{"compound": "zinc-blende BAs", "system": "Au replacing B, 1 out of 27", "experiment": "undoped BAs (zincblende, F-43m): band gap = 1.83 eV (single crystal, UV-Vis transmission)", "method": "HSE06", "remark": "doubtful: the moment doesn't fit the electron count, so bands are partly filled on this k-mesh", "calculated maximum bandgap in the neighbourhood of the Fermi energy [eV]": 0.614, "calculated HOMO-LUMO gap [eV]": 0.000, "net spin magnetic moment per cell [μB]": 0.750, "largest local magnetic moment (spin contribution) [μB]": 0.123}
{"compound": "Ba2CaUO6", "space_group": "No. 14", "method": "r2SCAN+D3(BJ)", "mean atomic volume [Å³ per atom]": 16.2}
{"compound": "BaMgGe", "space_group": "Pnma", "method": "LDA", "E_f [eV/atom]": -0.57}
{"compound": "Hf2ZrPd4Si4", "space_group": "No. 71", "method": "PBEsol", "E_f [eV/atom]": -0.95}
{"compound": "Ta2Nb2CN3", "space_group": "P-3m1", "method": "r²SCAN", "a-axis lattice constant [Å]": 3.113, "lattice parameter c [Å]": 10.52}
{"compound": "Ca4MgTeS4", "space_group": "No. 71", "method": "HSE06", "remark": "doubtful: it includes the strain energy of another functional's geometry", "ΔH_mix relative to Ca4MgS5 (Immm) and Ca4MgTe5 (Immm) [meV per atom]": 46.55}
{"compound": "Y3ScO6", "space_group": "No. 148", "system": "vanadium replacing Sc (site 1 of 2), 1 out of 4", "method": "PBEsol", "calculated HOMO-LUMO gap [eV]": 0.212}
{"compound": "CaNi2Zn3", "space_group": "P6/mmm", "system": "Sn substituting for Zn (site 1 of 2), 5.56% Sn", "method": "r²SCAN", "a-axis lattice constant [Å]": 8.973, "lattice parameter c [Å]": 4.040, "average of the 8 shortest interatomic distances from the doping site [Å]": 2.692, "change in cell volume per atom [%]": 1.584}